crystal  space group  system  functional  remark  result  measured
tetragonal perovskite BaTiO$_{3}$  -  biaxially strained by +2% in the (001) plane  r²SCAN  -  cell volume per atom 13.3 A^3/atom  unstrained BaTiO3 (P4mm): volume = 12.86 Å³/atom (diffraction)
La$_{2}$GaInO$_{6}$ (lanthanum gallium indium oxide)  #148  -  MACE-MPA-0 (machine-learned potential)  without LO-TO splitting  highest phonon wavenumber at q = 0 (without LO–TO splitting) 629 cm-1  -
rock-salt TaC  #225  -  AM05  -  DOS near E$_{F}$ (about ±0.2 eV) 0.308 states/eV per atom; average electron speed at the Fermi level 9.788 10⁵ m/s  -
CdSn$_{3}$O$_{4}$ (cadmium tin oxide)  -  freestanding sheet, -1% in-plane uniaxial strain perpendicular to the shortest lattice vector  GGA-PBEsol  -  mean nearest-neighbour distance 2.203 Å; thickness between the outermost atoms 2.263 Å; distance from cadmium to the closest atom in its first coordination shell 2.185 Å; longest Cd–X distance (X = first-shell neighbor) 2.185 Å; in-plane transverse strain 0.008 %  -
Mg$_{2}$CdZnO$_{4}$ (magnesium cadmium zinc oxide)  #156  biaxially strained by +2.4% in the (11-20) plane  DFT-LDA  -  strain energy per atom 7.267 meV per atom; average in-plane normal stress (+ tensile, − compressive) 4.031 GPa  -
LiBiV$_{4}$O$_{12}$ (lithium bismuth vanadium oxide)  #2  -  GGA-PBEsol  -  hole effective mass (harmonic mean over directions) 1.002 mₑ  -
Ag6InSn  P4/mmm  +2% biaxial strain in the (100) plane  PET-OMat-S (machine-learned potential)  -  cell volume per atom 19.3 A^3/atom  -
gray selenium (Se)  -  biaxially strained by -1.6% in the (10-10) plane  PBEsol+D3(BJ)  without LO-TO splitting  highest phonon wavenumber at q = 0 (without LO–TO splitting) 201 cm-1  unstrained Se (trigonal, P3121): highest zone-centre phonon = 233 cm⁻¹ (vibrational spectroscopy)